Task: estimate the r2SCAN+rVV10 result for AgGaSnSe4 [I-4].
Answer: a-axis lattice thermal conductivity at 300 K (r2SCAN, phonon BTE) 2.02 W m-1 K-1, component of the lattice thermal conductivity tensor along b at 300 K (DFT-r2SCAN, BTE) 2.02 W m-1 K-1, κ_ph ∥ c (300 K, BTE, r2SCAN) 2.23 W m-1 K-1, phonon mean-free-path at a normalised accumulated thermal conductivity of 0.5 at 300 K (Peierls–Boltzmann equation, r²SCAN) 63.6 nm, direction-averaged phonon thermal conductivity of the isotopically pure crystal at 300 K from the Boltzmann transport equation with r2SCAN 2.11 W m-1 K-1 and relative weight of four-phonon processes in the scattering of heat-conducting phonons at 300 K (r2SCAN Boltzmann transport) 19.6 %

Q: What does r²SCAN give for ordered Mg0.25Hg0.25Zn0.5S [I-42m]?
A: The a-axis lattice thermal conductivity at 300 K (r2SCAN, phonon BTE) is 3.92 W m-1 K-1, the component of the lattice thermal conductivity tensor along b at 300 K (DFT-r2SCAN, BTE) is 3.92 W m-1 K-1, the κ_ph ∥ c (300 K, BTE, r2SCAN) is 3.16 W m-1 K-1, the phonon mean-free-path at a normalised accumulated thermal conductivity of 0.5 at 300 K (Peierls–Boltzmann equation, r²SCAN) is 92.4 nm, the direction-averaged phonon thermal conductivity of the isotopically pure crystal at 300 K from the Boltzmann transport equation with r2SCAN is 3.75 W m-1 K-1 and the relative weight of four-phonon processes in the scattering of heat-conducting phonons at 300 K (r2SCAN Boltzmann transport) is 25.0 %.

Q: What does r2SCAN+rVV10 give for Al4GeSb2Te [I-42m]?
A: The a-axis lattice thermal conductivity at 300 K (r2SCAN, phonon BTE) is 28.81 W m-1 K-1, the component of the lattice thermal conductivity tensor along b at 300 K (DFT-r2SCAN, BTE) is 28.81 W m-1 K-1, the κ_ph ∥ c (300 K, BTE, r2SCAN) is 27.05 W m-1 K-1, the phonon mean-free-path at a normalised accumulated thermal conductivity of 0.5 at 300 K (Peierls–Boltzmann equation, r²SCAN) is 329.2 nm, the direction-averaged phonon thermal conductivity of the isotopically pure crystal at 300 K from the Boltzmann transport equation with r2SCAN is 29.41 W m-1 K-1 and the relative weight of four-phonon processes in the scattering of heat-conducting phonons at 300 K (r2SCAN Boltzmann transport) is 11.5 %.

Q: What does r²SCAN give for NaGaO2 [Pna21]?
A: The a-axis lattice thermal conductivity at 300 K (r2SCAN, phonon BTE) is 7.99 W m-1 K-1, the component of the lattice thermal conductivity tensor along b at 300 K (DFT-r2SCAN, BTE) is 10.55 W m-1 K-1, the κ_ph ∥ c (300 K, BTE, r2SCAN) is 9.77 W m-1 K-1, the phonon mean-free-path at a normalised accumulated thermal conductivity of 0.5 at 300 K (Peierls–Boltzmann equation, r²SCAN) is 53.5 nm, the direction-averaged phonon thermal conductivity of the isotopically pure crystal at 300 K from the Boltzmann transport equation with r2SCAN is 9.50 W m-1 K-1 and the relative weight of four-phonon processes in the scattering of heat-conducting phonons at 300 K (r2SCAN Boltzmann transport) is 7.4 %.

Q: What does r2SCAN+rVV10 give for VS3 [P21/m] (remark: without scattering by spins)?
A: The a-axis lattice thermal conductivity at 300 K (r2SCAN, phonon BTE) is 9.26 W m-1 K-1, the component of the lattice thermal conductivity tensor along b at 300 K (DFT-r2SCAN, BTE) is 13.22 W m-1 K-1, the κ_ph ∥ c (300 K, BTE, r2SCAN) is 1.36 W m-1 K-1, the direction-averaged phonon thermal conductivity of the isotopically pure crystal at 300 K from the Boltzmann transport equation with r2SCAN is 7.95 W m-1 K-1 and the lattice thermal conductivity along the most conductive direction at 300 K (dispersion-corrected r2SCAN) is 13.2 W m-1 K-1.

Experiment gives SnS2 (P-3m1) a thermal conductivity of 3.45 W/(m K) (nanostructure, 16 nm, in the basal plane, 295 K, microfabricated thermoelectric measurement platform).
Task: estimate the r²SCAN result for SnS2 [Fd-3m].
Answer: a-axis lattice thermal conductivity at 300 K (r2SCAN, phonon BTE) 6.50 W m-1 K-1, component of the lattice thermal conductivity tensor along b at 300 K (DFT-r2SCAN, BTE) 6.50 W m-1 K-1, κ_ph ∥ c (300 K, BTE, r2SCAN) 6.50 W m-1 K-1, phonon mean-free-path at a normalised accumulated thermal conductivity of 0.5 at 300 K (Peierls–Boltzmann equation, r²SCAN) 107.3 nm, direction-averaged phonon thermal conductivity of the isotopically pure crystal at 300 K from the Boltzmann transport equation with r2SCAN 6.64 W m-1 K-1 and relative weight of four-phonon processes in the scattering of heat-conducting phonons at 300 K (r2SCAN Boltzmann transport) 4.0 %

Task: estimate the r2SCAN+rVV10 result for ZnIn4P4S [R3m].
Answer: a-axis lattice thermal conductivity at 300 K (r2SCAN, phonon BTE) 11.55 W m-1 K-1, component of the lattice thermal conductivity tensor along b at 300 K (DFT-r2SCAN, BTE) 11.55 W m-1 K-1, κ_ph ∥ c (300 K, BTE, r2SCAN) 12.63 W m-1 K-1, phonon mean-free-path at a normalised accumulated thermal conductivity of 0.5 at 300 K (Peierls–Boltzmann equation, r²SCAN) 170.4 nm, direction-averaged phonon thermal conductivity of the isotopically pure crystal at 300 K from the Boltzmann transport equation with r2SCAN 12.02 W m-1 K-1 and relative weight of four-phonon processes in the scattering of heat-conducting phonons at 300 K (r2SCAN Boltzmann transport) 17.1 %

Experiment gives TlSe (I4/mcm) a thermal conductivity of 0.5 W/(m K) (300 K) and a thermal conductivity of 0.62 W/(m K) (295 K, less the electrons' part, lattice part).
Task: estimate the r2SCAN+rVV10 result for tetragonal TlSe [I4/mcm].
Answer: a-axis lattice thermal conductivity at 300 K (r2SCAN, phonon BTE) 0.37 W m-1 K-1, component of the lattice thermal conductivity tensor along b at 300 K (DFT-r2SCAN, BTE) 0.37 W m-1 K-1, κ_ph ∥ c (300 K, BTE, r2SCAN) 0.95 W m-1 K-1, phonon mean-free-path at a normalised accumulated thermal conductivity of 0.5 at 300 K (Peierls–Boltzmann equation, r²SCAN) 3.5 nm, direction-averaged phonon thermal conductivity of the isotopically pure crystal at 300 K from the Boltzmann transport equation with r2SCAN 0.57 W m-1 K-1 and relative weight of four-phonon processes in the scattering of heat-conducting phonons at 300 K (r2SCAN Boltzmann transport) 33.3 %

Task: estimate the r2SCAN+rVV10 result for Cu2CdSnTe3Se [Cm].
Answer: a-axis lattice thermal conductivity at 300 K (r2SCAN, phonon BTE) 4.54 W m-1 K-1, component of the lattice thermal conductivity tensor along b at 300 K (DFT-r2SCAN, BTE) 4.42 W m-1 K-1, κ_ph ∥ c (300 K, BTE, r2SCAN) 3.96 W m-1 K-1, phonon mean-free-path at a normalised accumulated thermal conductivity of 0.5 at 300 K (Peierls–Boltzmann equation, r²SCAN) 100.9 nm, direction-averaged phonon thermal conductivity of the isotopically pure crystal at 300 K from the Boltzmann transport equation with r2SCAN 4.26 W m-1 K-1 and relative weight of four-phonon processes in the scattering of heat-conducting phonons at 300 K (r2SCAN Boltzmann transport) 15.9 %

Task: estimate the r²SCAN result for CdBe2Se3 [Cc].
Answer: a-axis lattice thermal conductivity at 300 K (r2SCAN, phonon BTE) 8.67 W m-1 K-1, component of the lattice thermal conductivity tensor along b at 300 K (DFT-r2SCAN, BTE) 7.91 W m-1 K-1, κ_ph ∥ c (300 K, BTE, r2SCAN) 8.15 W m-1 K-1, phonon mean-free-path at a normalised accumulated thermal conductivity of 0.5 at 300 K (Peierls–Boltzmann equation, r²SCAN) 225.2 nm, direction-averaged phonon thermal conductivity of the isotopically pure crystal at 300 K from the Boltzmann transport equation with r2SCAN 8.54 W m-1 K-1 and relative weight of four-phonon processes in the scattering of heat-conducting phonons at 300 K (r2SCAN Boltzmann transport) 7.8 %

Measurements on LiTaO3 (R3c) find a thermal conductivity of 4.4 W/(m K) (298 K) and a thermal conductivity of 4.2 W/(m K) (single crystal).
Task: estimate the r²SCAN result for LiNbO3-type LiTaO3.
Answer: a-axis lattice thermal conductivity at 300 K (r2SCAN, phonon BTE) 5.93 W m-1 K-1, component of the lattice thermal conductivity tensor along b at 300 K (DFT-r2SCAN, BTE) 5.93 W m-1 K-1, κ_ph ∥ c (300 K, BTE, r2SCAN) 8.26 W m-1 K-1, phonon mean-free-path at a normalised accumulated thermal conductivity of 0.5 at 300 K (Peierls–Boltzmann equation, r²SCAN) 20.1 nm, direction-averaged phonon thermal conductivity of the isotopically pure crystal at 300 K from the Boltzmann transport equation with r2SCAN 6.72 W m-1 K-1 and relative weight of four-phonon processes in the scattering of heat-conducting phonons at 300 K (r2SCAN Boltzmann transport) 7.0 %

Q: What does r²SCAN give for Na2MnCl4 [Pbam] (remark: without scattering by spins)?
A: The a-axis lattice thermal conductivity at 300 K (r2SCAN, phonon BTE) is 0.91 W m-1 K-1, the component of the lattice thermal conductivity tensor along b at 300 K (DFT-r2SCAN, BTE) is 0.90 W m-1 K-1, the κ_ph ∥ c (300 K, BTE, r2SCAN) is 1.49 W m-1 K-1, the direction-averaged phonon thermal conductivity of the isotopically pure crystal at 300 K from the Boltzmann transport equation with r2SCAN is 1.10 W m-1 K-1 and the max. principal κ_L (300 K, BTE, r2SCAN) is 1.49 W m-1 K-1.

Q: What does r2SCAN+rVV10 give for Ag2CdGeTe4 [I-4]?
A: The a-axis lattice thermal conductivity at 300 K (r2SCAN, phonon BTE) is 0.85 W m-1 K-1, the component of the lattice thermal conductivity tensor along b at 300 K (DFT-r2SCAN, BTE) is 0.85 W m-1 K-1, the κ_ph ∥ c (300 K, BTE, r2SCAN) is 0.80 W m-1 K-1, the phonon mean-free-path at a normalised accumulated thermal conductivity of 0.5 at 300 K (Peierls–Boltzmann equation, r²SCAN) is 29.6 nm, the direction-averaged phonon thermal conductivity of the isotopically pure crystal at 300 K from the Boltzmann transport equation with r2SCAN is 0.84 W m-1 K-1 and the four-phonon contribution to the total scattering rate of heat-carrying phonons at 300 K (dispersion-corrected r2SCAN) is 28.1 %.

Task: estimate the r²SCAN result for Y2FeCrO6 [P21/c] (remark: without scattering by spins).
Answer: a-axis lattice thermal conductivity at 300 K (r2SCAN, phonon BTE) 5.83 W m-1 K-1, component of the lattice thermal conductivity tensor along b at 300 K (DFT-r2SCAN, BTE) 5.93 W m-1 K-1, κ_ph ∥ c (300 K, BTE, r2SCAN) 6.43 W m-1 K-1, direction-averaged phonon thermal conductivity of the isotopically pure crystal at 300 K from the Boltzmann transport equation with r2SCAN 6.03 W m-1 K-1 and max. principal κ_L (300 K, BTE, r2SCAN) 6.45 W m-1 K-1

Q: What does r²SCAN give for CuSbS [Pnma] (remark: without scattering by electrons)?
A: The a-axis lattice thermal conductivity at 300 K (r2SCAN, phonon BTE) is 3.58 W m-1 K-1, the component of the lattice thermal conductivity tensor along b at 300 K (DFT-r2SCAN, BTE) is 6.17 W m-1 K-1, the κ_ph ∥ c (300 K, BTE, r2SCAN) is 3.29 W m-1 K-1, the direction-averaged phonon thermal conductivity of the isotopically pure crystal at 300 K from the Boltzmann transport equation with r2SCAN is 4.37 W m-1 K-1 and the max. principal κ_L (300 K, BTE, r2SCAN) is 6.17 W m-1 K-1.

Q: What does r2SCAN+rVV10 give for SiAsS [P-1]?
A: The a-axis lattice thermal conductivity at 300 K (r2SCAN, phonon BTE) is 7.33 W m-1 K-1, the component of the lattice thermal conductivity tensor along b at 300 K (DFT-r2SCAN, BTE) is 19.61 W m-1 K-1, the κ_ph ∥ c (300 K, BTE, r2SCAN) is 4.49 W m-1 K-1, the phonon mean-free-path at a normalised accumulated thermal conductivity of 0.5 at 300 K (Peierls–Boltzmann equation, r²SCAN) is 63.4 nm, the direction-averaged phonon thermal conductivity of the isotopically pure crystal at 300 K from the Boltzmann transport equation with r2SCAN is 9.54 W m-1 K-1 and the relative weight of four-phonon processes in the scattering of heat-conducting phonons at 300 K (r2SCAN Boltzmann transport) is 10.3 %.

Q: What does r²SCAN give for Ag2GeO3 [P212121]?
A: The a-axis lattice thermal conductivity at 300 K (r2SCAN, phonon BTE) is 1.59 W m-1 K-1, the component of the lattice thermal conductivity tensor along b at 300 K (DFT-r2SCAN, BTE) is 1.15 W m-1 K-1, the κ_ph ∥ c (300 K, BTE, r2SCAN) is 1.38 W m-1 K-1, the phonon mean-free-path at a normalised accumulated thermal conductivity of 0.5 at 300 K (Peierls–Boltzmann equation, r²SCAN) is 11.0 nm, the direction-averaged phonon thermal conductivity of the isotopically pure crystal at 300 K from the Boltzmann transport equation with r2SCAN is 1.38 W m-1 K-1 and the relative weight of four-phonon processes in the scattering of heat-conducting phonons at 300 K (r2SCAN Boltzmann transport) is 11.5 %.

Experimentally, SnSe2 (P-3m1) has a thermal conductivity of 6.9 W/(m K) (single crystal, in the basal plane, 300 K, laser flash) and a thermal conductivity of 0.9 W/(m K) (single crystal, along c, 300 K, laser flash).
Q: What does r2SCAN+rVV10 give for 4H-SnSe2 [P63mc]?
A: The a-axis lattice thermal conductivity at 300 K (r2SCAN, phonon BTE) is 9.80 W m-1 K-1, the component of the lattice thermal conductivity tensor along b at 300 K (DFT-r2SCAN, BTE) is 9.80 W m-1 K-1, the κ_ph ∥ c (300 K, BTE, r2SCAN) is 1.48 W m-1 K-1, the phonon mean-free-path at a normalised accumulated thermal conductivity of 0.5 at 300 K (Peierls–Boltzmann equation, r²SCAN) is 32.9 nm, the direction-averaged phonon thermal conductivity of the isotopically pure crystal at 300 K from the Boltzmann transport equation with r2SCAN is 7.17 W m-1 K-1 and the relative weight of four-phonon processes in the scattering of heat-conducting phonons at 300 K (r2SCAN Boltzmann transport) is 4.9 %.

Q: What does r²SCAN give for Rb2TeS4 [C2/m]?
A: The a-axis lattice thermal conductivity at 300 K (r2SCAN, phonon BTE) is 0.98 W m-1 K-1, the component of the lattice thermal conductivity tensor along b at 300 K (DFT-r2SCAN, BTE) is 0.81 W m-1 K-1, the κ_ph ∥ c (300 K, BTE, r2SCAN) is 1.48 W m-1 K-1, the phonon mean-free-path at a normalised accumulated thermal conductivity of 0.5 at 300 K (Peierls–Boltzmann equation, r²SCAN) is 9.1 nm, the direction-averaged phonon thermal conductivity of the isotopically pure crystal at 300 K from the Boltzmann transport equation with r2SCAN is 0.99 W m-1 K-1 and the relative weight of four-phonon processes in the scattering of heat-conducting phonons at 300 K (r2SCAN Boltzmann transport) is 12.8 %.

In experiments on CaZn2P2 (P-3m1), the thermal conductivity is 3.3 W/(m K) (295 K, experimental lattice thermal conductivity).
Q: What does r2SCAN+rVV10 give for CaZn2P2 [P-3m1]?
A: The a-axis lattice thermal conductivity at 300 K (r2SCAN, phonon BTE) is 7.99 W m-1 K-1, the component of the lattice thermal conductivity tensor along b at 300 K (DFT-r2SCAN, BTE) is 7.99 W m-1 K-1, the κ_ph ∥ c (300 K, BTE, r2SCAN) is 5.30 W m-1 K-1, the phonon mean-free-path at a normalised accumulated thermal conductivity of 0.5 at 300 K (Peierls–Boltzmann equation, r²SCAN) is 53.9 nm, the direction-averaged phonon thermal conductivity of the isotopically pure crystal at 300 K from the Boltzmann transport equation with r2SCAN is 7.34 W m-1 K-1 and the relative weight of four-phonon processes in the scattering of heat-conducting phonons at 300 K (r2SCAN Boltzmann transport) is 7.0 %.

Q: What does r2SCAN+rVV10 give for ReAlGe [I4mm]?
A: The a-axis lattice thermal conductivity at 300 K (r2SCAN, phonon BTE) is 23.03 W m-1 K-1, the component of the lattice thermal conductivity tensor along b at 300 K (DFT-r2SCAN, BTE) is 23.03 W m-1 K-1, the κ_ph ∥ c (300 K, BTE, r2SCAN) is 19.57 W m-1 K-1, the phonon mean-free-path at a normalised accumulated thermal conductivity of 0.5 at 300 K (Peierls–Boltzmann equation, r²SCAN) is 60.7 nm, the direction-averaged phonon thermal conductivity of the isotopically pure crystal at 300 K from the Boltzmann transport equation with r2SCAN is 22.58 W m-1 K-1 and the relative weight of four-phonon processes in the scattering of heat-conducting phonons at 300 K (r2SCAN Boltzmann transport) is 4.8 %.

Task: estimate the r2SCAN+rVV10 result for CsLiZnTe2 [I-4m2].
Answer: a-axis lattice thermal conductivity at 300 K (r2SCAN, phonon BTE) 2.12 W m-1 K-1, component of the lattice thermal conductivity tensor along b at 300 K (DFT-r2SCAN, BTE) 2.12 W m-1 K-1, κ_ph ∥ c (300 K, BTE, r2SCAN) 1.25 W m-1 K-1, phonon mean-free-path at a normalised accumulated thermal conductivity of 0.5 at 300 K (Peierls–Boltzmann equation, r²SCAN) 15.3 nm, direction-averaged phonon thermal conductivity of the isotopically pure crystal at 300 K from the Boltzmann transport equation with r2SCAN 1.86 W m-1 K-1 and relative weight of four-phonon processes in the scattering of heat-conducting phonons at 300 K (r2SCAN Boltzmann transport) 17.0 %

Q: What does r²SCAN give for KInCr2O8 [R-3]?
A: The a-axis lattice thermal conductivity at 300 K (r2SCAN, phonon BTE) is 1.77 W m-1 K-1, the component of the lattice thermal conductivity tensor along b at 300 K (DFT-r2SCAN, BTE) is 1.77 W m-1 K-1, the κ_ph ∥ c (300 K, BTE, r2SCAN) is 0.82 W m-1 K-1, the phonon mean-free-path at a normalised accumulated thermal conductivity of 0.5 at 300 K (Peierls–Boltzmann equation, r²SCAN) is 10.0 nm, the direction-averaged phonon thermal conductivity of the isotopically pure crystal at 300 K from the Boltzmann transport equation with r2SCAN is 1.46 W m-1 K-1 and the relative weight of four-phonon processes in the scattering of heat-conducting phonons at 300 K (r2SCAN Boltzmann transport) is 22.9 %.

Q: What does r²SCAN give for CaTe2O5 [P21/c]?
A: The a-axis lattice thermal conductivity at 300 K (r2SCAN, phonon BTE) is 1.43 W m-1 K-1, the component of the lattice thermal conductivity tensor along b at 300 K (DFT-r2SCAN, BTE) is 1.14 W m-1 K-1, the κ_ph ∥ c (300 K, BTE, r2SCAN) is 1.76 W m-1 K-1, the phonon mean-free-path at a normalised accumulated thermal conductivity of 0.5 at 300 K (Peierls–Boltzmann equation, r²SCAN) is 21.1 nm, the direction-averaged phonon thermal conductivity of the isotopically pure crystal at 300 K from the Boltzmann transport equation with r2SCAN is 1.35 W m-1 K-1 and the relative weight of four-phonon processes in the scattering of heat-conducting phonons at 300 K (r2SCAN Boltzmann transport) is 13.5 %.

Task: estimate the r²SCAN result for Cd3BeO4 [Pmn21].
Answer: a-axis lattice thermal conductivity at 300 K (r2SCAN, phonon BTE) 4.83 W m-1 K-1, component of the lattice thermal conductivity tensor along b at 300 K (DFT-r2SCAN, BTE) 3.84 W m-1 K-1, κ_ph ∥ c (300 K, BTE, r2SCAN) 5.69 W m-1 K-1, phonon mean-free-path at a normalised accumulated thermal conductivity of 0.5 at 300 K (Peierls–Boltzmann equation, r²SCAN) 32.5 nm, direction-averaged phonon thermal conductivity of the isotopically pure crystal at 300 K from the Boltzmann transport equation with r2SCAN 4.87 W m-1 K-1 and relative weight of four-phonon processes in the scattering of heat-conducting phonons at 300 K (r2SCAN Boltzmann transport) 12.2 %

Q: What does r²SCAN give for Cu4ZrTe4 [I-42m]?
A: The a-axis lattice thermal conductivity at 300 K (r2SCAN, phonon BTE) is 3.16 W m-1 K-1, the component of the lattice thermal conductivity tensor along b at 300 K (DFT-r2SCAN, BTE) is 3.16 W m-1 K-1, the κ_ph ∥ c (300 K, BTE, r2SCAN) is 2.43 W m-1 K-1, the phonon mean-free-path at a normalised accumulated thermal conductivity of 0.5 at 300 K (Peierls–Boltzmann equation, r²SCAN) is 47.4 nm, the direction-averaged phonon thermal conductivity of the isotopically pure crystal at 300 K from the Boltzmann transport equation with r2SCAN is 2.94 W m-1 K-1 and the relative weight of four-phonon processes in the scattering of heat-conducting phonons at 300 K (r2SCAN Boltzmann transport) is 10.0 %.

Q: What does r²SCAN give for Sc3NS3 [Pnma]?
A: The a-axis lattice thermal conductivity at 300 K (r2SCAN, phonon BTE) is 2.10 W m-1 K-1, the component of the lattice thermal conductivity tensor along b at 300 K (DFT-r2SCAN, BTE) is 5.91 W m-1 K-1, the κ_ph ∥ c (300 K, BTE, r2SCAN) is 2.24 W m-1 K-1, the phonon mean-free-path at a normalised accumulated thermal conductivity of 0.5 at 300 K (Peierls–Boltzmann equation, r²SCAN) is 11.9 nm, the direction-averaged phonon thermal conductivity of the isotopically pure crystal at 300 K from the Boltzmann transport equation with r2SCAN is 3.43 W m-1 K-1 and the relative weight of four-phonon processes in the scattering of heat-conducting phonons at 300 K (r2SCAN Boltzmann transport) is 6.6 %.

Q: What does r²SCAN give for wurtzite MgSe [P63mc]?
A: The a-axis lattice thermal conductivity at 300 K (r2SCAN, phonon BTE) is 23.56 W m-1 K-1, the component of the lattice thermal conductivity tensor along b at 300 K (DFT-r2SCAN, BTE) is 23.56 W m-1 K-1, the κ_ph ∥ c (300 K, BTE, r2SCAN) is 27.61 W m-1 K-1, the phonon mean-free-path at a normalised accumulated thermal conductivity of 0.5 at 300 K (Peierls–Boltzmann equation, r²SCAN) is 86.7 nm, the direction-averaged phonon thermal conductivity of the isotopically pure crystal at 300 K from the Boltzmann transport equation with r2SCAN is 27.49 W m-1 K-1 and the relative weight of four-phonon processes in the scattering of heat-conducting phonons at 300 K (r2SCAN Boltzmann transport) is 18.4 %.

Q: What does r²SCAN give for orthorhombic Sr2Si?
A: The a-axis lattice thermal conductivity at 300 K (r2SCAN, phonon BTE) is 1.40 W m-1 K-1, the component of the lattice thermal conductivity tensor along b at 300 K (DFT-r2SCAN, BTE) is 1.66 W m-1 K-1, the κ_ph ∥ c (300 K, BTE, r2SCAN) is 1.53 W m-1 K-1, the phonon mean-free-path at a normalised accumulated thermal conductivity of 0.5 at 300 K (Peierls–Boltzmann equation, r²SCAN) is 16.2 nm, the direction-averaged phonon thermal conductivity of the isotopically pure crystal at 300 K from the Boltzmann transport equation with r2SCAN is 1.54 W m-1 K-1 and the relative weight of four-phonon processes in the scattering of heat-conducting phonons at 300 K (r2SCAN Boltzmann transport) is 9.0 %.

Task: estimate the r2SCAN+rVV10 result for Mg2Ga2Se5 [P-3m1].
Answer: a-axis lattice thermal conductivity at 300 K (r2SCAN, phonon BTE) 7.49 W m-1 K-1, component of the lattice thermal conductivity tensor along b at 300 K (DFT-r2SCAN, BTE) 7.49 W m-1 K-1, κ_ph ∥ c (300 K, BTE, r2SCAN) 1.00 W m-1 K-1, phonon mean-free-path at a normalised accumulated thermal conductivity of 0.5 at 300 K (Peierls–Boltzmann equation, r²SCAN) 31.0 nm, direction-averaged phonon thermal conductivity of the isotopically pure crystal at 300 K from the Boltzmann transport equation with r2SCAN 5.46 W m-1 K-1 and relative weight of four-phonon processes in the scattering of heat-conducting phonons at 300 K (r2SCAN Boltzmann transport) 8.3 %

Task: estimate the r²SCAN result for RbCuHfSe3 [P21/m].
Answer: a-axis lattice thermal conductivity at 300 K (r2SCAN, phonon BTE) 0.78 W m-1 K-1, component of the lattice thermal conductivity tensor along b at 300 K (DFT-r2SCAN, BTE) 2.29 W m-1 K-1, κ_ph ∥ c (300 K, BTE, r2SCAN) 0.85 W m-1 K-1, phonon mean-free-path at a normalised accumulated thermal conductivity of 0.5 at 300 K (Peierls–Boltzmann equation, r²SCAN) 19.1 nm, direction-averaged phonon thermal conductivity of the isotopically pure crystal at 300 K from the Boltzmann transport equation with r2SCAN 1.42 W m-1 K-1 and relative weight of four-phonon processes in the scattering of heat-conducting phonons at 300 K (r2SCAN Boltzmann transport) 11.2 %

Q: What does r2SCAN+rVV10 give for ordered ZnTe0.8Se0.2 [Imm2]?
A: The a-axis lattice thermal conductivity at 300 K (r2SCAN, phonon BTE) is 12.16 W m-1 K-1, the component of the lattice thermal conductivity tensor along b at 300 K (DFT-r2SCAN, BTE) is 10.32 W m-1 K-1, the κ_ph ∥ c (300 K, BTE, r2SCAN) is 11.35 W m-1 K-1, the phonon mean-free-path at a normalised accumulated thermal conductivity of 0.5 at 300 K (Peierls–Boltzmann equation, r²SCAN) is 193.8 nm, the direction-averaged phonon thermal conductivity of the isotopically pure crystal at 300 K from the Boltzmann transport equation with r2SCAN is 11.59 W m-1 K-1 and the relative weight of four-phonon processes in the scattering of heat-conducting phonons at 300 K (r2SCAN Boltzmann transport) is 15.3 %.